Calculated properties

We ran r²SCAN+rVV10 on C12H28N4O2P2 in P-1 and found that its gap slope with pressure is -97.8 meV/GPa, its computed gap slope with log volume is 1.00 eV, its computed least direct gap slope with log volume is 0.45 eV and its hydrostatic bulk modulus is 10.3 GPa.
We ran DFT (r2SCAN) on Cu2SiSeS2 in Imm2 and found that its gap slope with pressure is 18.6 meV/GPa, its computed gap slope with log volume is -1.52 eV, its computed least direct gap slope with log volume is -1.43 eV and its hydrostatic bulk modulus is 81.9 GPa.
When Ba2Re6S11 in R-3c is calculated with DFT (r2SCAN), the gap slope with pressure is -45.9 meV/GPa, the computed gap slope with log volume is 2.72 eV, the computed least direct gap slope with log volume is 2.65 eV and the hydrostatic bulk modulus is 59.4 GPa.
We ran r²SCAN+U on Ba2CeTaO6 in C2/m and found that its gap slope with pressure is -37.7 meV/GPa, its computed gap slope with log volume is 5.03 eV, its computed least direct gap slope with log volume is 4.97 eV, its log moment slope with log volume is 0.04 and its hydrostatic bulk modulus is 133 GPa.
When Sr3ScCrO6 in R-3c is calculated with r²SCAN+U, the gap slope with pressure is -8.6 meV/GPa, the computed gap slope with log volume is 1.04 eV, the computed least direct gap slope with log volume is 0.96 eV, the log moment slope with log volume is 0.12 and the hydrostatic bulk modulus is 122 GPa.
We ran DFT (r2SCAN) on BaP2TeO8 in C2/m and found that its gap slope with pressure is -8.3 meV/GPa, its computed gap slope with log volume is 0.39 eV, its computed least direct gap slope with log volume is 0.11 eV and its hydrostatic bulk modulus is 47.2 GPa.
We ran r²SCAN+rVV10 on Ga4SnSe7 in Pc and found that its gap slope with pressure is 79.4 meV/GPa, its computed gap slope with log volume is -2.56 eV, its computed least direct gap slope with log volume is -2.42 eV and its hydrostatic bulk modulus is 32.3 GPa.
When C5H9NS2 in P-1 is calculated with r²SCAN+rVV10, the gap slope with pressure is -125 meV/GPa, the computed gap slope with log volume is 1.35 eV, the computed least direct gap slope with log volume is 0.82 eV and the hydrostatic bulk modulus is 10.8 GPa.
We ran r²SCAN+U on MgCoF6 in P-31c and found that its gap slope with pressure is -17.3 meV/GPa, its computed gap slope with log volume is 0.87 eV, its computed least direct gap slope with log volume is 0.89 eV, its log moment slope with log volume is 0.21 and its hydrostatic bulk modulus is 50.0 GPa.
We ran r²SCAN+rVV10 on HgCdSe2 in Pmn21 and found that its gap slope with pressure is 30.5 meV/GPa, its computed gap slope with log volume is -1.63 eV, its computed least direct gap slope with log volume is -1.63 eV and its hydrostatic bulk modulus is 53.4 GPa.
When Li4Sr3Ge2N6 in C2/m is calculated with DFT (r2SCAN), the gap slope with pressure is 52.7 meV/GPa, the computed gap slope with log volume is -4.79 eV and the hydrostatic bulk modulus is 90.8 GPa.
When GaIrS3 in P21/m is calculated with r²SCAN+rVV10, the gap slope with pressure is -23.7 meV/GPa, the computed gap slope with log volume is 0.81 eV, the computed least direct gap slope with log volume is -0.07 eV and the hydrostatic bulk modulus is 34.3 GPa.
We ran r²SCAN+U on α-VO(TeO3) in P21/c and found that its gap slope with pressure is -36.1 meV/GPa, its computed gap slope with log volume is 2.65 eV, its computed least direct gap slope with log volume is 2.26 eV, its log moment slope with log volume is 0.25 and its hydrostatic bulk modulus is 73.3 GPa.
We ran r²SCAN+U on Ca2CrVO7 in Cm and found that its gap slope with pressure is -5.0 meV/GPa, its computed gap slope with log volume is 0.38 eV, its computed least direct gap slope with log volume is 0.17 eV, its log moment slope with log volume is 0.18 and its hydrostatic bulk modulus is 77.1 GPa.
We ran DFT (r2SCAN) on Ag2HPO4 in P3112 and found that its gap slope with pressure is 19.9 meV/GPa, its computed gap slope with log volume is -1.52 eV, its computed least direct gap slope with log volume is -1.17 eV and its hydrostatic bulk modulus is 76.3 GPa.
When CaAg2SiSe4 in I222 is calculated with r²SCAN+rVV10, the gap slope with pressure is -75.2 meV/GPa, the computed gap slope with log volume is 3.06 eV, the computed least direct gap slope with log volume is 2.58 eV and the hydrostatic bulk modulus is 40.7 GPa.
We ran r²SCAN+rVV10 on W3MoTe4Se4 in P-6m2 and found that its gap slope with pressure is 52.2 meV/GPa, its computed gap slope with log volume is -1.94 eV, its computed least direct gap slope with log volume is -1.94 eV and its hydrostatic bulk modulus is 37.2 GPa.
When Sr5As2P6 in C2/m is calculated with r²SCAN+rVV10, the gap slope with pressure is 63.7 meV/GPa, the computed gap slope with log volume is -3.15 eV, the computed least direct gap slope with log volume is 1.24 eV and the hydrostatic bulk modulus is 49.4 GPa.
We ran r²SCAN+rVV10 on Se2F in P1 and found that its gap slope with pressure is -58.3 meV/GPa, its computed gap slope with log volume is 0.98 eV, its computed least direct gap slope with log volume is 0.81 eV and its hydrostatic bulk modulus is 16.7 GPa.
When La2MgZnS5 in Cmc21 is calculated with DFT (r2SCAN), the gap slope with pressure is -22.0 meV/GPa, the computed gap slope with log volume is 1.67 eV, the computed least direct gap slope with log volume is 0.94 eV and the hydrostatic bulk modulus is 76.0 GPa.
When Cu2O in Pn-3m is calculated with DFT (r2SCAN), the gap slope with pressure is 18.3 meV/GPa, the computed gap slope with log volume is -2.33 eV, the computed least direct gap slope with log volume is -2.33 eV and the hydrostatic bulk modulus is 127 GPa. In experiments on it, the bulk modulus is 110 GPa (cuprite, low-temperature limit).
When Ca6RuN5 in Cmcm is calculated with DFT (r2SCAN), the gap slope with pressure is -4.3 meV/GPa, the computed gap slope with log volume is 0.35 eV, the computed least direct gap slope with log volume is 0.30 eV, the log moment slope with log volume is 0.16 and the hydrostatic bulk modulus is 81.9 GPa.
When w-BN in P63mc is calculated with DFT (r2SCAN), the gap slope with pressure is -4.7 meV/GPa, the computed gap slope with log volume is 1.83 eV, the computed least direct gap slope with log volume is -5.23 eV and the hydrostatic bulk modulus is 392 GPa. Experiment gives it a bulk modulus of 400 GPa (wurtzite, 300 K). Experiment gives BN (P63/mmc) a pressure slope of the gap of -36 meV/GPa (for the indirect gap, from the optical absorption edge).
When C11H10CrO3 in P21/m is calculated with r²SCAN+rVV10, the gap slope with pressure is -81.1 meV/GPa, the computed gap slope with log volume is 0.87 eV, the computed least direct gap slope with log volume is 0.87 eV and the hydrostatic bulk modulus is 10.7 GPa.
We ran r²SCAN+rVV10 on C17H13CuN3O6 in C2 and found that its gap slope with pressure is -10.6 meV/GPa, its computed gap slope with log volume is 0.17 eV, its computed least direct gap slope with log volume is 0.16 eV and its hydrostatic bulk modulus is 16.2 GPa.
When Sr2TaWO6 in Fm-3m is calculated with r²SCAN+U, the gap slope with pressure is -32.0 meV/GPa, the computed gap slope with log volume is 5.74 eV, the computed least direct gap slope with log volume is 4.48 eV, the log moment slope with log volume is 0.43 and the hydrostatic bulk modulus is 179 GPa.
When NaCrGe2O6 pyroxene is calculated with r²SCAN+U, the gap slope with pressure is 32.7 meV/GPa, the computed gap slope with log volume is -3.05 eV, the log moment slope with log volume is 0.08 and the hydrostatic bulk modulus is 93.4 GPa.
When RbLiSe in P4/nmm is calculated with r²SCAN+rVV10, the gap slope with pressure is 154 meV/GPa, the computed gap slope with log volume is -3.93 eV, the computed least direct gap slope with log volume is -4.27 eV and the hydrostatic bulk modulus is 25.6 GPa.
We ran r²SCAN+U on SrNi2(AsO4)2 in R-3 and found that its gap slope with pressure is 24.1 meV/GPa, its computed gap slope with log volume is -1.45 eV, its computed least direct gap slope with log volume is -1.45 eV, its log moment slope with log volume is 0.00 and its hydrostatic bulk modulus is 60.2 GPa.
When Ba2NiN2 in I4/mmm is calculated with DFT (r2SCAN), the gap slope with pressure is -21.7 meV/GPa, the computed gap slope with log volume is 1.39 eV, the computed least direct gap slope with log volume is 1.71 eV, the log moment slope with log volume is 0.22 and the hydrostatic bulk modulus is 64.1 GPa.
We ran r²SCAN+U on CrNbVO6 in P42nm and found that its gap slope with pressure is -6.0 meV/GPa, its computed gap slope with log volume is 1.42 eV, its computed least direct gap slope with log volume is 0.97 eV, its log moment slope with log volume is 0.32 and its hydrostatic bulk modulus is 238 GPa.
We ran DFT (r2SCAN) on Pr3OsO7 in Cmcm (remark: 4f levels left out; 4f moments left out) and found that its gap slope with pressure is -12.8 meV/GPa, its computed gap slope with log volume is 1.66 eV, its computed least direct gap slope with log volume is 1.46 eV, its log moment slope with log volume is 0.03 and its hydrostatic bulk modulus is 129 GPa.